First-principles data

EuPO4 (I41/amd) by r²SCAN+rVV10 -> volume 13 Å³ per atom; vs observed: EuPO4 (P21/c): volume = 11.73 Å³/atom (diffraction)
RbAlSb2 (P42/ncm) by r²SCAN+rVV10 -> density 4.13 g/cm³, energy above competing phases 15 meV/atom, cohesive energy 2.95 eV/atom
Ba2MgAs2 (Cmc21) by PBE -> theoretical band gap 0.9 eV
Na2Pd3Si5 (Ibam) by r2SCAN -> magnetic moment 0.0 μB per atom
Ca2ZnWO6 (R3) by HSE06 -> formation energy -2.5 eV per atom
VCo2Ga5 (P42/m), transition: Néel by PBE linear response -> Curie-Weiss temperature by linear response 191 K, magnon bandwidth by linear response 112 meV, magnon speed by linear response 20.4 km/s
YCuAl (P-62m) by PBE -> density 5.16 g/cm³, energy above competing phases -60 meV/atom, cohesive energy 4.19 eV/atom, states at Fermi level 0.66 per eV per atom
Cs3(TeO3)I (R3m) by diffusion Monte Carlo on cohesion (with LDA's fixed nodes, against r²SCAN) -> correction by diffusion Monte Carlo to the cohesive energy -0.02 eV per atom
K2Te (Fm-3m) by r2SCAN -> formation energy -1.2 eV per atom
KCrSe2 (R3m) by r2SCAN -> volume 24 Å³ per atom
Li5La2Ni2N4 (I4/mmm) by r2SCAN -> formation energy -0.7 eV per atom
B2 ScPt (Pm-3m) by r2SCAN -> density 11.25 g/cm³, cohesive energy 6.16 eV/atom, states at Fermi level 0.54 per eV per atom
MnZr2Cl6 (P-3m1) by r²SCAN+U -> largest atomic moment 4.45 μB, magnetisation 0.00 T, lead of parallel spins over the best other order -9 meV per magnetic atom
CsThBr3ClF (Pnma) by r²SCAN+rVV10 -> volume 39 Å³ per atom
CoF4 (P21/c) by r²SCAN+U -> spin polarisation of a current along its best direction 0.0 %, largest altermagnetic splitting 0.00 eV, mean altermagnetic splitting 0.000 eV, lead of the best altermagnetic order over the best other -12.0 meV per magnetic atom
Sc2NiB6 (Cmmm) by PBE -> bulk modulus 198 GPa
Mg5Tl (Cm) by r2SCAN -> volume 23 Å³ per atom
EuMg (Pm-3m) by PBE -> magnetic moment 0.0 μB per atom
WRe2Ni2 (Cmcm) by r²SCAN+rVV10 -> theoretical band gap 0.0 eV
Nd3Ru4Os2P6 (I-4m2) by r2SCAN -> shear modulus 67 GPa, Young's modulus 166 GPa
Cs2BeCrCl6 (P-1) by r²SCAN+rVV10 -> formation energy -2.0 eV per atom
CsCuNi2S4 (Cmmm) by r2SCAN -> formation energy -0.7 eV per atom
Cs3SbS2F4 (P3m1) by r²SCAN+rVV10 -> density 4.01 g/cm³, cohesive energy 3.62 eV/atom
SOCl2 (Cm) by r²SCAN+D4 -> density 2.01 g/cm³, energy above competing phases 8 meV/atom